DFT results

As measured, unstrained C (diamond, Fd-3m) has an electronic permittivity of 5.7 (square of refractive index) and a refractive index of 2.4 (293 K). Calculations on cubic diamond (carbon) (-1.5% uniaxial strain along [110]) with DFT-PBEsol yield a min. optical phonon freq. at Γ (imag. as negative) of 1305 1/cm, an ε_∞ (isotropic average) of 5.858 and a zero-frequency electronic refractive index (directional average) of 2.420.
With DFT-PBE, we obtain for an isolated sheet of Ge2PBr (+2% biaxial strain in its plane) an orientationally averaged effective hole mass (harmonic average) of 0.293 m0.
Calculations on trigonal ZrS2 (zirconium(IV) sulfide) (space group P-3m1) (-1.5% biaxial strain in the (0001) plane) with PBE+D3(BJ) yield a theoretical lowest direct bandgap of 1.416 eV.
As measured, SiC (F-43m) has a volume of 10.35 Å³/atom (diffraction). Calculations on 3C-carborundum (space group F-43m) with DFT-r2SCAN yield a V/N of 10.3 Å^3/atom.